Task: estimate the r2SCAN meta-GGA result for MgPb4S5 (R-3m, #166) (-0.5% uniaxial strain along [11-20]).
Answer: V/N 24.8 Å³/atom

Q: What does r2SCAN+D3(BJ)-ATM give for LiH4PCO3 (P21/c) (-1.2% uniaxial strain along [010])?
A: The V/N is 9.7 Å³/atom.
Experimentally, unstrained LiH4PCO3 (P21/c) has a volume of 9.95 Å³/atom (85 K, diffraction).

Task: estimate the rev-vdW-DF2 result for NbWS2Se2 (Pm, #6) (+1.6% biaxial strain in the (001) plane).
Answer: V/N 20.4 Å³/atom

Q: What does SevenNet-l3i5 (machine-learned potential) give for Mn3Sn2Se2 (R-3m)?
A: The V/N is 18.0 Å³/atom.

Task: estimate the r2SCAN meta-GGA result for ordered inverse spinel zinc orthotitanate.
Answer: V/N 10.8 Å³/atom
Experiment gives it a volume of 10.81 Å³/atom (diffraction).

Q: What does r2SCAN meta-GGA give for Ru2PdNiSiGe3 (P1) (P1 order with 17% unlike pairs)?
A: The V/N is 14.4 Å³/atom.

Q: What does r2SCAN meta-GGA give for MoPt4 (I4/m) (-1.2% biaxial strain in the (001) plane)?
A: The V/N is 15.1 Å³/atom.

Q: What does DFT (PBEsol) give for PbO2 (lead dioxide) (Pnma, #62) (+1.5% biaxial strain in the (010) plane)?
A: The V/N is 13.7 Å³/atom.
Experimentally, unstrained PbO2 (P42/mnm) has a volume of 13.88 Å³/atom (diffraction).

Task: estimate the PET-OMat-S (machine-learned potential) result for Rh4Co6NiRu (P-1, #2).
Answer: V/N 12.3 Å³/atom

Task: estimate the r2SCAN-L result for BaCrSe3 (Pm-3m, #221) (remark: not the ground state).
Answer: V/N 25.2 Å³/atom

Q: What does BEEF-vdW give for Sc2MnCuSi4 (Amm2, #38) (-2.4% biaxial strain in the (001) plane)?
A: The V/N is 14.1 Å³/atom.

Task: estimate the AM05 result for NiAs-type AlAs (P63/mmc) (-1% biaxial strain in the (0001) plane).
Answer: V/N 17.9 Å³/atom
Measurements on unstrained AlAs (F-43m) find a volume of 22.67 Å³/atom (diffraction).